{"formula": "VTaO5", "sg": "No. 107", "xc": "GGA-PBEsol", "average volume per atom [Å³ per atom]": 17.0, "measured": "VTaO5 (Pnma): volume = 16.19 Å³/atom (diffraction)"}
{"formula": "hexagonal close-packed aluminum", "xc": "GGA-PBEsol", "average volume per atom [Å³ per atom]": 16.3, "measured": "Al (Fm-3m): volume = 16.60 Å³/atom (diffraction)"}
{"formula": "wurtzite beryllium telluride", "case": "(0001) in-plane biaxial strain of -0.75%", "xc": "GFN1-xTB (tight binding)", "average volume per atom [Å³ per atom]": 21.2}
{"formula": "Pb3SSe2", "sg": "No. 139", "xc": "PET-OMat-S (machine-learned potential)", "average volume per atom [Å³ per atom]": 29.1}
{"formula": "Al3B2As3Sb2", "sg": "R3m", "case": "at 4 GPa", "xc": "GGA-PBE", "average volume per atom [Å³ per atom]": 20.7}
{"formula": "Ba4Zr3SnO12", "sg": "P4/mmm", "case": "+2% biaxial strain in the (001) plane", "xc": "rigid-ion Morse (force field)", "average volume per atom [Å³ per atom]": 15.1}
{"formula": "Co6FeMn", "sg": "No. 123", "xc": "MEAM (force field)", "average volume per atom [Å³ per atom]": 11.2}
{"formula": "CoSrOS", "sg": "No. 47", "xc": "GGA-PBE", "average volume per atom [Å³ per atom]": 18.4}
{"formula": "Cd2BaP2", "sg": "No. 164", "case": "(0001) in-plane biaxial strain of +1.6%", "xc": "GGA-PBE", "average volume per atom [Å³ per atom]": 26.6}
{"formula": "γ-Ta2Ba4O9", "sg": "No. 176", "xc": "GGA-PBEsol", "average volume per atom [Å³ per atom]": 17.4, "measured": "volume = 17.83 Å³/atom (diffraction)"}
{"formula": "SbGa4P3As2", "sg": "No. 160", "xc": "GGA-PBEsol", "average volume per atom [Å³ per atom]": 23.0}
{"formula": "antimony arsenide", "sg": "No. 160", "xc": "LDA", "average volume per atom [Å³ per atom]": 24.6, "measured": "SbAs (R-3m): volume = 25.35 Å³/atom (diffraction)"}